Computed values

Within SevenNet-l3i5 (machine-learned potential), the Ba$_3$In$_2$O$_6$ (1 0 1) surface (I4/mmm) (4.1 Å film) is found to have a surface energy of 0.59 J/m².
A two-dimensional (2D) nanosheet of ZrSnS$_2$Se$_2$ (P2/m) (3 layers) was studied in DFT-LDA (remark: doubtful), where its DOS within ~0.2 eV of E$_F$ equals 0.197 states/eV per atom.
ordered Sn$_{0.25}$Si$_{0.25}$Ge$_{0.5}$ (P3m1) (under +2% of biaxial strain in the (0001) plane) was studied in AM05, where its DOS within ~0.4 eV of E$_F$ equals 0.104 states/eV per atom.
SrCd$_2$P$_2$ (C2/m) was studied in PBEsol+D3, where its volume per atom equals 22.6 A^3/atom.
Within DFT (PBE), the tungsten mononitride (10$\bar{1}$0) surface (P6$_3$mc) (5.0 Å film) (remark: doubtful: it includes the strain energy of another functional's geometry) is found to have a surface energy of 1.00 J/m².
Within r2SCAN meta-GGA, N substituting for O (next to 1 Pd) in Sr2PdO3 (Immm) (1 in 15) is found to have a substitution energy E$_{sub}$ of 4.49 eV.
A two-dimensional (2D) nanosheet of Bi$_2$Sb$_4$Se$_2$Te$_7$ (C2/m) (2 layers) was studied in PBE+D3(BJ), where its electron affinity χ equals 4.44 eV.
The S$_\text{N}$ defect (next to 3 Al and 3 Sc) in ordered Sc$_{0.5}$Al$_{0.5}$N (C2/m) (1 in 24) was studied in optB86b-vdW (remark: doubtful: it includes the strain energy of another functional's geometry), where its substitution energy E$_{sub}$ equals 2.27 eV.
A two-dimensional (2D) nanosheet of TiSeTe (R3m) (2 layers) was studied in PBE+D3(BJ), where its work function φ equals 5.25 eV.
The (100) surface of W2CoB2 (Immm) (6.3 Å film) was studied in DFT (PBEsol), where its DOS within ~0.2 eV of E$_F$ equals 0.552 states/eV per atom.
Within DFT (PBE), Li$_3$NbS$_4$ (P$\bar{4}$3m) is found to have a volume per atom of 29.0 A^3/atom.
Within DFT (PBE), the PbRuO$_4$ (1 0 0) surface (P$\bar{4}$2$_1$m) (9.5 Å film) is found to have a DOS within ~0.2 eV of E$_F$ of 0.509 states/eV per atom.
Ta$_3$Ge$_4$Si$_2$ (C2) was studied in PET-OMat-S (machine-learned potential), where its volume per atom equals 15.9 A^3/atom.
The (110) surface of CaHF (F-43m) (7.6 Å film) was studied in PBE+D3(BJ), where its surface energy equals 0.76 J/m².
A (11$\bar{2}$0)-cut slab of ordered Ga$_{0.5}$Al$_{0.5}$As (about 10 Å thick ({110} on the underlying cubic axes), with P for the outermost As) was studied in PBE0@PBE, where its calculated min. direct gap equals 2.350 eV.
Within DFT-LDA, the PtPdGeSi (1 0 0) surface (Pmn2$_1$) (5.4 Å film) is found to have a DOS within ~0.2 eV of E$_F$ of 0.489 states/eV per atom.
The (110) surface of thortveitite-type Mg2As2O7 (C2/m) (15.3 Å film) was studied in PBE+D3(BJ), where its ionization potential (IP) equals 7.61 eV.
Within DFT-LDA, a two-dimensional (2D) nanosheet of H$_4$MgMnO$_4$ (remark: not the ground state) is found to have an electron affinity χ of 0.46 eV.
ordered BiSbTe$_{1.5}$S$_{1.5}$ (Cm) was studied in DFT-LDA (remark: doubtful: it includes the strain energy of another functional's geometry), where its formation energy equals -0.24 eV atom⁻¹.
Within r2SCAN meta-GGA, the (11-20) surface of CuCrS2 (R3m) (6.9 Å film) is found to have an electron affinity χ of 4.98 eV.
the calcium carbide (0 0 1) surface (I4/mmm) (15.8 Å film) was studied in SCAN (remark: doubtful: it includes the strain energy of another functional's geometry), where its surface energy equals 0.72 J/m².
B2 KCl (Pm-3m) was studied in PET-OMat-S (machine-learned potential), where its volume per atom equals 28.3 A^3/atom. Experiment gives KCl (Fm-3m) a volume of 31.15 Å³/atom (diffraction).
the ordered Hf$_{0.5}$Ti$_{0.5}$Si$_2$ (1 1 0) surface (F222) (4.3 Å film) was studied in DFT (PBE), where its work function φ equals 3.61 eV.
A two-dimensional (2D) nanosheet of ordered FeSe$_{0.5}$Te$_{0.5}$ (P4/nmm) (1 layer) was studied in PBE+D3(BJ), where its highest spin moment of any atom equals 1.804 μ_B.
the Ti$_3$Co$_2$NiSi$_3$ (1 1 0) surface (Amm2) (6.9 Å film) was studied in DFT (PBEsol), where its work function φ equals 4.20 eV.
Pt$_5$InAs (P4/mmm) was studied in DFT (PBE), where its lattice constant a equals 4.059 Å and its c lattice constant equals 7.154 Å. In experiments on it, a = 3.997, c = 7.055 Å (tetragonal).
Within DFT (PBEsol), the LiVOS (11$\bar{2}$0) surface (R3m) (5.9 Å film) (remark: doubtful: the gap is so narrow that the bands may be crossed or inverted) is found to have a calculated min. direct gap of 0.030 eV.
N substituting for C (next to 3 Nb and 2 Ta) in TaNbC2 (P-6) (16.7% N) was studied in DFT (PBEsol) (remark: doubtful: the cell's symmetry or starting geometry may have kept it from a lower structure), where its DOS within ~0.4 eV of E$_F$ equals 0.503 states/eV per atom.
Within DFT-LDA, the Te$_\text{Sb}$ defect in In$_3$P$_2$Sb (P3m1) (under +2% of biaxial strain in the (0001) plane ({111} on the underlying cubic axes), 1 in 4) (remark: doubtful: it includes the strain energy of another functional's geometry) is found to have a substitution energy E$_{sub}$ of -0.18 eV.
Within r2SCAN meta-GGA, the (010) surface of In3Al2P2As3 (Cm) (6.2 Å film) is found to have a surface energy of 0.78 J/m².
Within BLYP, a two-dimensional (2D) nanosheet of Sb$_2$STe$_2$ (R3m) (2 layers) (remark: doubtful) is found to have an ionization potential (IP) of 3.96 eV.
Within PBE+D4, the NaAuTe (11$\bar{2}$0) surface (P6$_3$/mmc) (7.1 Å film) (remark: doubtful: it includes the strain energy of another functional's geometry) is found to have a surface energy of 0.37 J/m².